{"formula": "sodium tellurite", "sg": "P63", "xc": "DFT-r2SCAN", "heat of formation [eV/atom]": -1.6, "observed": "Na2TeO3 (P21/c): formation enthalpy -1003 kJ/mol, or -1.733 eV/atom"}
{"formula": "ordered AgIn0.5Ga0.5S2", "sg": "I-4", "xc": "r2SCANh", "total magnetic moment per atom [μB/atom]": 0.0}
{"formula": "potassium hexabromorhenate", "sg": "P21/c", "xc": "DFT-PBE", "average volume per atom [Å3/atom]": 34, "observed": "K2ReBr6 (Fm-3m): volume 31.65 Å³/atom (diffraction)"}
{"formula": "Lu2Hf2O7", "sg": "P1", "xc": "DFT-r2SCAN", "average volume per atom [Å3/atom]": 12}
{"formula": "HgUF6", "sg": "P42/m", "xc": "r2SCAN+U", "remark": "the magnetic order is undecided", "total magnetic moment per atom [μB/atom]": 0.2}
{"formula": "Fe3CoP2", "sg": "Pmc21", "xc": "DFT-PBE", "crystal density [g/cm³]": 7.36, "formation energy ΔEcp relative to the most competing phases [meV per atom]": -4, "cohesive energy (E_coh) [eV/atom]": 4.97, "DOS(EF) [per eV per atom]": 0.72}
{"formula": "HfZr2O2", "sg": "Amm2", "xc": "DFT-r2SCAN", "total magnetic moment per atom [μB/atom]": 0.0}
{"formula": "KTiCl2F2", "sg": "Cmmm", "xc": "r2SCAN+U", "average volume per atom [Å3/atom]": 21}
{"formula": "K3TaSnAs4", "sg": "P21", "xc": "DFT-r2SCAN", "shear modulus μ [GPa]": 8, "E-modulus [GPa]": 21}
{"formula": "LaNiZn", "sg": "Pnma", "xc": "DFT-PBE", "heat of formation [eV/atom]": -0.4}
{"formula": "Cs2Mo6O19", "sg": "Fm-3m", "xc": "DFT-r2SCAN", "crystal density [g/cm³]": 4.12, "formation energy ΔEcp relative to the most competing phases [meV per atom]": 30, "cohesive energy (E_coh) [eV/atom]": 5.43}
{"formula": "Li2PdCl4", "sg": "C2/m", "xc": "r2SCAN+rVV10", "average volume per atom [Å3/atom]": 20}
{"formula": "YMn2PdO6", "sg": "Cmmm", "xc": "r2SCAN+U", "total magnetic moment per atom [μB/atom]": 0.7}
{"formula": "ZrOs2Zn", "sg": "Fm-3m", "xc": "DFT-r2SCAN", "shear modulus μ [GPa]": 68, "E-modulus [GPa]": 185}
{"formula": "Cr2SnO6", "sg": "P42/mnm", "xc": "DFT-PBE", "crystal density [g/cm³]": 5.55, "formation energy ΔEcp relative to the most competing phases [meV per atom]": 71, "cohesive energy (E_coh) [eV/atom]": 5.09, "DOS(EF) [per eV per atom]": 0.15}
{"formula": "LiMn2AsO6", "sg": "P1", "xc": "r2SCAN+U", "heat of formation [eV/atom]": -1.9}